{"compound": "Ca5MnO6", "space_group": "C2/m", "method": "HSE06", "calculated lowest direct bandgap [eV]": 4.44}
{"compound": "C10H8N2O2", "space_group": "C2/c, No. 15", "method": "HSE06", "calculated lowest direct bandgap [eV]": 3.70, "calculated E_gap with SO coupling [eV]": 3.69}
{"compound": "Cs4CaMg3F12", "space_group": "R-3m, No. 166", "method": "HSE06", "calculated lowest direct bandgap [eV]": 9.22, "calculated E_gap with SO coupling [eV]": 9.18}
{"compound": "Eu2BiFeO7", "space_group": "Imma, No. 74", "method": "HSE06", "calculated lowest direct bandgap [eV]": 1.01}
{"compound": "Ba2LaCu3O7", "space_group": "P4mm", "method": "HSE06", "calculated lowest direct bandgap [eV]": 1.25}
{"compound": "Na2AuBi", "space_group": "Cmcm", "method": "HSE06", "calculated lowest direct bandgap [eV]": 0.69, "calculated E_gap with SO coupling [eV]": 0.37, "calculated direct band gap with SOC [eV]": 0.41}
{"compound": "K2MgSnO4", "space_group": "I-4, No. 82", "method": "HSE06", "calculated lowest direct bandgap [eV]": 4.42, "calculated E_gap with SO coupling [eV]": 4.41, "calculated direct band gap with SOC [eV]": 4.41}
{"compound": "Na2In2GeS6", "space_group": "Cc, No. 9", "method": "r²SCAN+rVV10", "calculated lowest direct bandgap [eV]": 2.71, "experiment": "band gap = 3.17 eV (powder, 298 K, UV-vis diffuse reflectance)"}
{"compound": "BaGePoO6", "space_group": "P-6c2, No. 188", "method": "HSE06", "calculated lowest direct bandgap [eV]": 3.25, "calculated E_gap with SO coupling [eV]": 3.02, "calculated direct band gap with SOC [eV]": 3.28}
{"compound": "CsTl2HgCl5", "space_group": "I4/mcm, No. 140", "method": "r²SCAN+rVV10", "calculated lowest direct bandgap [eV]": 2.26, "calculated E_gap with SO coupling [eV]": 2.22}
{"compound": "CrO(PO4)", "space_group": "Cc", "method": "HSE06", "calculated lowest direct bandgap [eV]": 3.49}
{"compound": "KNaCuP2O7", "space_group": "P2_1/c, No. 14", "method": "HSE06", "calculated lowest direct bandgap [eV]": 4.36}
{"compound": "Mg2TeI2", "space_group": "R-3m, No. 166", "method": "HSE06", "calculated lowest direct bandgap [eV]": 3.14, "calculated E_gap with SO coupling [eV]": 2.02, "calculated direct band gap with SOC [eV]": 3.02}
{"compound": "HgZnNiF6", "space_group": "P-31c, No. 163", "method": "HSE06", "calculated lowest direct bandgap [eV]": 3.65, "calculated E_gap with SO coupling [eV]": 3.58}
{"compound": "CsMnCl3", "space_group": "R-3m, No. 166", "method": "HSE06", "calculated lowest direct bandgap [eV]": 5.37}
{"compound": "KPrTiO4", "space_group": "P4/nmm, No. 129", "method": "r²SCAN", "remark": "4f levels left out", "calculated lowest direct bandgap [eV]": 3.04}
{"compound": "Ba3W2O9", "space_group": "R-3c", "method": "GW (G₀W₀@r²SCAN)", "calculated lowest direct bandgap [eV]": 5.69, "spectral weight of the quasiparticle peak at the VBM": 0.76, "spectral weight of the quasiparticle peak at the CBM": 0.81, "calculated E_gap with SO coupling [eV]": 5.59, "calculated direct band gap with SOC [eV]": 5.63}
{"compound": "RbAgCeF6", "space_group": "P312, No. 149", "method": "HSE06", "calculated lowest direct bandgap [eV]": 3.03, "calculated E_gap with SO coupling [eV]": 2.86, "calculated direct band gap with SOC [eV]": 2.86}
{"compound": "CaScO(BO3)", "space_group": "Pnma, No. 62", "method": "GW (G₀W₀@r²SCAN)", "calculated lowest direct bandgap [eV]": 7.44, "spectral weight of the quasiparticle peak at the VBM": 0.78, "spectral weight of the quasiparticle peak at the CBM": 0.80}
{"compound": "C16H22Ce2O14P4", "space_group": "P-1", "method": "r²SCAN+rVV10", "calculated lowest direct bandgap [eV]": 1.15}
{"compound": "Ba2HfTiN4", "space_group": "P4mm, No. 99", "method": "HSE06", "calculated lowest direct bandgap [eV]": 1.98, "calculated E_gap with SO coupling [eV]": 1.87, "calculated direct band gap with SOC [eV]": 1.87}
{"compound": "Y2MgMnO6", "space_group": "P21/c", "method": "HSE06", "calculated lowest direct bandgap [eV]": 4.22}
{"compound": "Fr2MnPo2", "space_group": "Ibam, No. 72", "method": "r²SCAN+rVV10", "calculated lowest direct bandgap [eV]": 1.77, "calculated E_gap with SO coupling [eV]": 1.15}
{"compound": "C19H13N", "space_group": "P-1, No. 2", "method": "HSE06", "calculated lowest direct bandgap [eV]": 3.39, "calculated E_gap with SO coupling [eV]": 3.28}